Calculated properties

Experiment gives bulk Ga2O3 (β, C2/m) a smallest direct gap of 4.9 eV (ARPES). When the (100) surface of beta-Ga2O3 (C2/m) (18.2 Å film) is calculated with r2SCAN meta-GGA, the computed minimum vertical band gap is 2.608 eV. We ran r2SCAN+rVV10 on a 2D sheet of TiSn₂S₆ (C2/m) (thickness of 2 layers) and found that its computed minimum vertical band gap is 1.194 eV. When a (001)-oriented surface of CsSrBr₃ (Pnma) (d_slab = 8.1 Å) is calculated with HSE06@PBE, the computed minimum vertical band gap is 5.297 eV. We ran HSEsol on a (100)-oriented surface of Pb₄SnS₅ (I4/mmm) (d_slab = 8.5 Å) and found that its computed minimum vertical band gap is 1.735 eV. We ran HSE06@PBE on a 2D sheet of ZrS₂ (P3̄m1) (thickness of 3 layers) and found that its computed minimum vertical band gap is 2.783 eV. Measurements on Sb2Se3 (Pnma) find a smallest direct gap of 1.17 eV (orthorhombic, 298 K). We ran HSE06@PBE on Sb₂Se₃ (Pnma) and found that its computed minimum vertical band gap is 1.258 eV. We ran TPSS on a (001)-oriented surface of AlTaO₄ (C2/m) (d_slab = 18.6 Å) and found that its computed minimum vertical band gap is 3.947 eV. Experimentally, bulk Te (P3121) has a band gap of 0.34 eV (crystalline Te). We ran r2SCAN meta-GGA on a (0001)-oriented surface of Te (P3₁21) (d_slab = 6.0 Å) and found that its computed minimum vertical band gap is 0.986 eV. In the lab, CdI2 (P63mc) shows a smallest direct gap of 3.8 eV (at an unstated temperature, by optical reflectivity, on a single crystal). When 6H-CdI₂ (P3m1) is calculated with DFT-LDA, the computed minimum vertical band gap is 2.284 eV. As measured, bulk SiC (3C, F-43m) has a smallest direct gap of 6.0 eV (298 K). We ran DFT-LDA on a (101̄0)-oriented surface of SiC (P6₃/mmc) (d_slab = 4.9 Å) (remark: doubtful: the gap is so narrow that the bands may be crossed or inverted) and found that its computed minimum vertical band gap is 0.370 eV. In experiments on bulk ZnO (hexagonal, P63mc), the band gap is 3.3 eV. When a (112̄0)-oriented surface of wurtzite ZnO (P6₃mc) (d_slab = 6.6 Å) is calculated with HSE06@PBE, the computed minimum vertical band gap is 3.099 eV. When W2SSe3 (P2/m) is calculated with PBE0@PBE, the computed minimum vertical band gap is 2.288 eV. Measurements on La2O3 (C-form, Ia-3) find an optical gap of 5.6 eV (film, onset of strong absorption, UV absorption edge). We ran HSE06@PBE on a (0001)-oriented surface of A-La₂O₃ (d_slab = 6.2 Å) and found that its computed minimum vertical band gap is 5.469 eV. In experiments on AlN (F-43m), the smallest direct gap is 5.93 eV (film, spectroscopic ellipsometry). We ran DFT (PBEsol) on a (110)-oriented surface of AlN (Fm3̄m) (d_slab = 15.7 Å) and found that its computed minimum vertical band gap is 1.224 eV. We ran DFT (PBE) on a (112̄0)-oriented surface of ordered In₀.₅Ga₀.₅As₀.₅Sb₀.₅ (P3m1) (d_slab = 8.7 Å) and found that its computed minimum vertical band gap is 0.915 eV. Experiment gives bulk Y2O3 (Ia-3) a band gap of 5.6 eV (approximate value). We ran HSE06@PBE on a (0001)-oriented surface of Y₂O₃ (R3̄c) (d_slab = 7.5 Å) and found that its computed minimum vertical band gap is 4.558 eV.